Computed values

DFT (PBEsol) run on Sn2OF5 in C2/m, no. 12 finished: volume per atom = 14.0 Å^3/atom [experimental value: volume = 14.19 Å³/atom (293 K, diffraction)]
GFN1-xTB (tight binding) run on ordered Sn0.125Si0.875 in Pm, no. 6, -0.5% (001) biaxial strain finished: volume per atom = 22.8 Å^3/atom
DFT (PBE) run on Lu3InS4 in Pm-3m, no. 221 (remark: without LO-TO splitting) finished: highest optical phonon frequency at Γ = 244 1/cm
HSE06@PBE run on Ba3AsPO8 in R3m, +3% uniaxial strain along [0001] finished: computed bandgap energy = 6.30 eV
SevenNet-l3i5 (machine-learned potential) run on PbTiO2Se in P4mm, no. 99 finished: volume per atom = 18.3 Å^3/atom
DFT-LDA run on Mg2CuZnO4 in Amm2, no. 38 (remark: doubtful: it includes the strain energy of another functional's geometry) finished: formation energy from the elements = -1.93 eV atom⁻¹
rigid-ion Morse (force field) run on MgZn2O3 in Imm2, no. 44, +1.6% (001) biaxial strain finished: volume per atom = 11.9 Å^3/atom
PBE+D3(BJ) run on ScB5N6 in R32, no. 155 finished: density = 2.693 g cm⁻³, ⟨dNN⟩ = 1.507 angstrom, a = 4.620 angstrom, unit cell dimension c = 18.32 angstrom, mean distance d_avg of the 3 nearest atoms from the Sc site = 1.945 angstrom
DFT (PBE) run on ReSeTe, ultrathin sheet finished: E_vac − EF = 4.10 eV
MACE-MPA-0 (machine-learned potential) run on TaCo6Ge6 in P6/mmm, no. 191 finished: volume per atom = 13.0 Å^3/atom
DFT (PBE) run on HfPtSi in Pnma, no. 62 finished: a = 6.589 angstrom, b lattice parameter = 3.905 angstrom, unit cell dimension c = 7.569 angstrom, density = 13.70 g cm⁻³, ⟨dNN⟩ = 2.569 angstrom [experimental value: a = 6.544, b = 3.88, c = 7.5 Å (X-ray diffraction, on the paper's own axes)]
DFT (PBEsol) run on AlTaO4 in I-4m2, on the lattice of ScTaO4 finished: lowest optical-branch frequency at the BZ center (negative for an imaginary mode) = 136.1 1/cm
DFT-LDA run on V2Si in P63/mmc, no. 194 finished: computed bandgap energy = 0.00 eV
revPBE run on OsCoNiSi6 in Imm2 (remark: doubtful: it includes the strain energy of another functional's geometry) finished: formation energy from the elements = -0.28 eV atom⁻¹
r2SCAN meta-GGA run on NaLaZr2O6 in P4/mmm, no. 123 finished: formation energy from the elements = -3.48 eV atom⁻¹
DFT (PBE) run on ordered PtGe0.25Si0.75 in Pm, no. 6, +1% (001) biaxial strain finished: longest center-to-vertex distance in the Pt coordination polyhedron = 3.068 angstrom, strain along the (001) plane normal = -0.959 %
DFT (PBEsol) run on Y4O4SeTe in C2/m, no. 12 finished: computed minimum direct band gap = 1.525 eV
DFT (PBEsol) run on Na2FCl in R-3m, no. 166 (remark: without LO-TO splitting) finished: highest optical phonon frequency at Γ = 249 1/cm
DFT (PBEsol) run on YbSnWO6 in P4mm, no. 99 finished: volume per atom = 13.3 Å^3/atom
Stillinger-Weber (force field) run on HgZn5SeTe5 in P3m1, no. 156 finished: lowest optical-branch frequency at the BZ center (negative for an imaginary mode) = 26.38 1/cm
DFT (PBEsol) run on ZrCrN2 in P-6m2, no. 187 finished: lowest optical-branch frequency at the BZ center (negative for an imaginary mode) = 200.3 1/cm
HSE06@PBE run on omeiite (OsAs2), +1.5% biaxial strain in (010), no Poisson relaxation finished: computed bandgap energy = 1.18 eV [experimental value: unstrained OsAs2 (Pnnm): optical gap = 0.9 eV (298 K, approximate, diffuse reflectance)]
DFT-LDA run on AlVC2 in P3m1, no. 156, +2% (0001) biaxial strain finished: DOS within ~0.2 eV of EF = 0.290 states/eV per atom
GFN1-xTB (tight binding) run on ordered Ge0.5Si2.5N4 in Pm, no. 6, -0.75% (100) biaxial strain finished: CBM effective mass = 0.89 m0